DFT (r2SCAN) gives In6AlSb7 [R3m] (+1.5% uniaxial strain along [1-100]) a lattice constant a of 4.646 Å, a lattice constant c of 78.57 Å, a density of 5.372 g/cm³, a mean distance to the nearest neighbour of 2.804 Å, a shortest distance from In to its first shell of neighbours of 2.830 Å and a longest distance from In to its first shell of neighbours of 2.849 Å.
As measured, HfS3 (monoclinic ZrSe3-type, P21/m) has a = 5.114, b = 3.608, c = 8.974 Å (powder XRD, on the paper's own axes). As measured, unstrained HfS3 (P21/m) has a density of 5.7 g/cm³. HSE06+D3 predicts that hafnium trisulphide [No. 11] (-0.5% uniaxial deformation along [010]) has a lattice constant a of 5.083 Å, a lattice constant b of 3.560 Å, a lattice constant c of 9.139 Å, a density of 5.555 g/cm³, a mean distance to the nearest neighbour of 2.311 Å and a shortest distance from Hf to its first shell of neighbours of 2.566 Å.